First-principles data

In experiments on HfN (Fm-3m), the C44 is 150 GPa (295 K, neutron scattering), the Poisson's ratio is 0.25 (cubic) and the Debye temperature is 291 K (NaCl type, 298 K, diffraction, X-ray Debye-Waller factors). With r2SCAN, we obtain for rock-salt HfN in Fm-3m an elastic tensor component C44 of 127.3 GPa, a polycrystalline Poisson's ratio ν (Hill average) of 0.259, a speed of sound (longitudinal, polycrystalline) of 6.090 km s⁻¹, a vt (polycrystal) of 3.475 km s⁻¹ and a θD from the mean sound velocity of 509.8 K.
Calculations on HfNbCN in P3m1 with PET-MAD-S 1.6 (machine-learned potential) yield an elastic tensor component C44 of 142.2 GPa, a polycrystalline Poisson's ratio ν (Hill average) of 0.242, a speed of sound (longitudinal, polycrystalline) of 6.796 km s⁻¹, a vt (polycrystal) of 3.965 km s⁻¹ and a θD from the mean sound velocity of 581.1 K.